{"compound": "CsICl2", "space_group": "R-3m", "system": "(11-20) surface, 15.0 Å film", "method": "GGA-PBEsol", "ionization energy [eV]": 5.66}
{"compound": "Zn₂Ti₃O₈", "space_group": "R3̄m", "system": "(0001) surface, 14.1 Å film", "method": "GGA-PBEsol", "ionization energy [eV]": 6.61}
{"compound": "rutile (TiO₂)", "system": "(100) surface, 11.5 Å film", "measured": "TiO2 (P42/mnm): ionisation energy = 7.36 eV (single crystal, (001) face, photoelectron spectroscopy)", "method": "r2SCAN meta-GGA", "ionization energy [eV]": 8.03}
{"compound": "W2S3Se", "space_group": "Pmn21", "system": "sheet, 3 layers", "method": "PBE+D3(BJ)", "remark": "doubtful", "ionization energy [eV]": 5.51}
{"compound": "4H-SnS₂", "space_group": "P6₃mc", "system": "2D form, 1 layer", "measured": "SnS2 (P-3m1): ionisation energy = 6.44 eV (single crystal, 300 K, slight surface contamination, possible band bending, XPS)", "method": "HSE06@PBE", "ionization energy [eV]": 7.31}
{"compound": "SrCdSbF", "space_group": "P4/nmm", "system": "(100) surface, 8.9 Å film", "method": "RPBE", "ionization energy [eV]": 2.73}
{"compound": "ordered In₀.₅Al₀.₅Se₀.₅Te₀.₅", "system": "2D form", "method": "revPBE+D3", "remark": "doubtful", "ionization energy [eV]": 4.75}
{"compound": "ScAlO₃", "space_group": "C2/m", "system": "(001) surface, 19.2 Å film", "method": "GGA-PBEsol", "ionization energy [eV]": 6.12}
{"compound": "ZnO", "system": "thin film exposing the (110) face, about 10 Å thick, with Mg for the outermost Zn", "method": "GGA-PBE", "ionization energy [eV]": 5.20}
{"compound": "Sc2F3Br3", "system": "Te substituting for Br in a sheet, 1 in 12", "method": "WC", "remark": "doubtful", "ionization energy [eV]": 5.34}
{"compound": "Janus SnSSe", "space_group": "P3m1", "system": "sheet, 5 layers", "method": "vdW-DF2", "remark": "doubtful", "ionization energy [eV]": 6.52}
{"compound": "TaIrSi2", "space_group": "Pmn21", "system": "(100) surface, 4.1 Å film", "method": "DFT-LDA", "ionization energy [eV]": 5.03}